Calculated properties

Task: estimate the GGA-PBEsol result for MgZn3TeSe3 (Cm).
Answer: calculated smallest direct gap 0.899 eV

Q: What does HSE give for tetragonal LaAgBiF (P4/nmm)?
A: The calculated smallest direct gap is 0.370 eV.

Task: estimate the r²SCAN result for monoclinic LaLu$_5$N$_6$ (C2/m).
Answer: calculated smallest direct gap 0.643 eV

Q: What does HSE give for orthorhombic In$_2$STe$_2$ (Imm2)?
A: The calculated smallest direct gap is 1.900 eV.

Task: estimate the HSE result for trigonal SnSi$_5$Ge$_6$ (P3m1).
Answer: calculated smallest direct gap 0.152 eV

Task: estimate the WC result for monoclinic MgCdZn$_2$O$_4$ (Pm) ((010) plane strained biaxially by +1%).
Answer: calculated smallest direct gap 0.705 eV

Q: What does HSE06+D3(BJ) give for trigonal WMo$_3$S$_2$Se$_6$ (P3m1)?
A: The calculated smallest direct gap is 1.391 eV and the median energy of the optical transitions is 4.460 eV.

Q: What does B1WC give for monoclinic In$_3$PAsSb (Pm) (-3.6% [100] uniaxial strain, lateral dimensions fixed)?
A: The calculated smallest direct gap is 0.414 eV and the median energy of the optical transitions is 4.102 eV.

Q: What does DD-PBE0 give for rhombohedral Cd$_3$ZnSe$_4$ (R3m)?
A: The calculated smallest direct gap is 1.534 eV.

Task: estimate the GW (G₀W₀@HSE06) result for monoclinic SiGe$_5$O$_{12}$ (Cm) (3 GPa).
Answer: calculated smallest direct gap 7.325 eV

Q: What does B1WC give for tetragonal SnCl$_2$F (I4/mmm) (fixed PbCl$_2$F cell)?
A: The calculated smallest direct gap is 3.135 eV.

Q: What does GW (G₀W₀@r2SCAN) give for C34H44 (P-1) (at 4.5 GPa)?
A: The calculated smallest direct gap is 2.731 eV.

Task: estimate the MS1 result for tetragonal Be$_2$SnPbAs$_4$ (I-4).
Answer: calculated smallest direct gap 0.534 eV

Q: What does HSE06+D3 give for monoclinic Al$_2$SeSCl$_2$ (Pm)?
A: The calculated smallest direct gap is 4.703 eV and the median energy of the optical transitions is 8.876 eV.

Experimentally, unstrained Al4SiC4 (hexagonal wurtzite-type Al4SiC4, P63mc) has a smallest direct gap of 3.2 eV (phase modulated spectroscopic ellipsometry).
Task: estimate the WC result for α-Al$_4$SiC$_4$ (+2% [0001] uniaxial strain, lateral dimensions fixed).
Answer: calculated smallest direct gap 1.713 eV

Task: estimate the HSE result for tetragonal NaCdAsO$_4$ (I-4).
Answer: calculated smallest direct gap 4.402 eV and hole mass (harmonic mean over directions) 4.681 m_e

Task: estimate the B3LYP result for triclinic SrAg$_2$GeS$_2$Se$_2$ (P1) ((010) plane strained biaxially by -1%).
Answer: calculated smallest direct gap 1.535 eV

Q: What does HSE give for In4AlP3As2 (I-4m2)?
A: The calculated smallest direct gap is 1.430 eV.

Q: What does r²SCAN give for trigonal Mg$_2$Pb$_2$SSe$_3$ (P3m1)?
A: The calculated smallest direct gap is 1.908 eV.

Task: estimate the HSE06+D3 result for tetragonal lead tetraiodide (I-42m).
Answer: calculated smallest direct gap 1.918 eV

Task: estimate the BEEF-vdW result for monoclinic Li$_4$Sr$_4$As$_3$P (Pm) (3 GPa).
Answer: calculated smallest direct gap 1.136 eV

Q: What does r2SCANh give for monoclinic AuAsSe$_4$ (C2/c)?
A: The calculated smallest direct gap is 1.369 eV.

Q: What does r2SCAN+D4 give for rhombohedral Cd$_4$HgSe$_2$Te$_3$ (R3m)?
A: The calculated smallest direct gap is 0.325 eV.

Q: What does HSE give for orthorhombic RuGa$_2$ (Fddd)?
A: The calculated smallest direct gap is 1.530 eV.

Task: estimate the PBEsol+SOC result for hexagonal HfClI$_3$ (P6$_3$mc).
Answer: calculated smallest direct gap 2.935 eV

Task: estimate the sX-LDA result for monoclinic Al$_2$Ge$_2$O$_7$ (C2/c).
Answer: calculated smallest direct gap 5.366 eV

Task: estimate the HSE result for trigonal Ca$_3$Mg$_6$Sb$_2$PAs$_3$ (P31m).
Answer: calculated smallest direct gap 2.107 eV and hole mass (harmonic mean over directions) 0.281 m_e

Q: What does PBE0 give for orthorhombic La$_4$PtO$_8$ (Cmmm)?
A: The calculated smallest direct gap is 4.398 eV.

Task: estimate the RS-DDH result for triclinic C$_{10}$HgMn$_2$O$_{10}$ (P-1) ((010) plane strained biaxially by +3%).
Answer: calculated smallest direct gap 5.015 eV

As measured, KBe2BO3F2 (R32) has an optical gap of 8.45 eV (UV absorption edge).
Task: estimate the GGA-PBEsol result for KBe2BO3F2 (R32) (started as R32).
Answer: calculated smallest direct gap 6.174 eV

Q: What does GW (G₀W₀@r2SCAN) give for rhombohedral potassium hexachlorocadmate (R-3c) ((0001) plane strained biaxially by +1.5%)?
A: The calculated smallest direct gap is 6.964 eV.

Task: estimate the HSE result for tetragonal PbZnTe$_2$ (I-42d).
Answer: calculated smallest direct gap 1.931 eV and hole mass (harmonic mean over directions) 0.555 m_e